| Formula | Symmetry | Theory | Remark | Bulk modulus K at the HSE06 level [GPa] | Shear modulus calculated with the HSE06 hybrid functional [GPa] | Young's modulus E from the HSE06 hybrid functional [GPa] | measured |
|---|---|---|---|---|---|---|---|
| monoclinic AlWO2Cl4 | C2/m | HSE06+D3 | - | 47 | 33 | 81 | - |
| CaV2O6 | C2/m | HSE06 | relaxed again to an a axis 9% longer than its try's | 39 | 27 | 66 | bulk modulus 49.1 GPa (powder, high-pressure synchrotron X-ray diffraction) |